Computed values

TPSS run on Ba2YNbO6 (P4/mmm) finished: calculated direct gap E_g,dir = 2.237 eV; vs expt.: Ba2YNbO6 (Fm-3m): band gap 3.8 eV (powder, diffuse reflectance)
r2SCAN run on CsBr (Fm-3m, No. 225), keeping the CsI lattice finished: calculated direct gap E_g,dir = 4.476 eV; vs expt.: unstrained CsBr (CsCl type, Pm-3m): band gap 7.3 eV (mostly low-temperature values)
PBE run on SiO2 (P6222), +4.5% uniaxial strain along [1-100], other dimensions held finished: calculated direct gap E_g,dir = 5.850 eV; vs expt.: unstrained SiO2 (P42/mnm): optical gap 8.75 eV (single crystal, 290 K, optical absorption threshold)
PBEsol run on Mg3CdZn2O6 (Cm, No. 8), (001) in-plane biaxial strain of +2%, no out-of-plane cell relaxation finished: calculated direct gap E_g,dir = 1.334 eV
LDA run on WMoS2Se2 (P-6m2, No. 187), (0001) in-plane biaxial strain of -3% finished: calculated direct gap E_g,dir = 1.233 eV; vs expt.: WMoS2Se2 (alloy, P63/mmc): optical gap 1.74 eV (nanostructure, UV-Vis absorbance)
LAK run on As2O3 (Pccn) finished: calculated direct gap E_g,dir = 3.358 eV; vs expt.: As2O3 (monoclinic, P21/c): band gap 4.0 eV
PW91 run on ScInAl2N4 (I-4, No. 82), (001) in-plane biaxial strain of -1% finished: calculated direct gap E_g,dir = 2.703 eV
RPBE run on Fe6TeSe5 (R3, No. 146), at a pressure of 8 GPa (remark: doubtful: the gap is so narrow that the bands may be crossed or inverted) finished: calculated direct gap E_g,dir = 0.129 eV
r2SCAN run on CuAlCl4 (P2/m), +2.4% uniaxial strain along [100] finished: calculated direct gap E_g,dir = 2.344 eV; vs expt.: unstrained CuAlCl4 (P-42c): optical gap 4.3 eV (powder, diffuse reflectance edge)
GFN1-xTB (tight binding) run on 21R-SiC (R3m), -3% uniaxial strain along [1-100] finished: calculated direct gap E_g,dir = 2.912 eV; vs expt.: unstrained SiC (cubic, F-43m): smallest direct gap 6.0 eV (300 K)
GW (G0W0 from PBE) run on YTaO4 (P-4m2) finished: calculated direct gap E_g,dir = 4.020 eV; vs expt.: YTaO4 (C2/c): band gap 5.0 eV (transmittance)
HSE06@PBE run on ordered W0.5Mo0.5S2 (P-3m1, No. 164) finished: calculated direct gap E_g,dir = 2.196 eV; vs expt.: W0.5Mo0.5S2 (alloy, 2H, P63/mmc): smallest direct gap 1.94 eV (80 K, reflectance spectroscopy)
r²SCAN+rVV10 run on PbGeS2 (Pmc21, No. 26) finished: calculated direct gap E_g,dir = 1.463 eV
GW (G0W0 from PBE) run on Cu2CN2 (I4/mmm, No. 139), (100) in-plane biaxial strain of -2.25%, no out-of-plane cell relaxation finished: calculated direct gap E_g,dir = 2.035 eV
r²SCAN+D3(BJ) run on SnW2MoS8 (P3m1, No. 156), uniaxially strained by -1% along [11-20] (remark: doubtful: the gap is so narrow that the bands may be crossed or inverted) finished: calculated direct gap E_g,dir = 1.283 eV
HSE06@PBE run on wurtzite GaAs (P63mc, No. 186), under uniaxial strain of +1.5% in the [0001] direction, other dimensions fixed finished: calculated direct gap E_g,dir = 0.918 eV; vs expt.: unstrained GaAs (F-43m): band gap 1.42 eV (298 K, direct)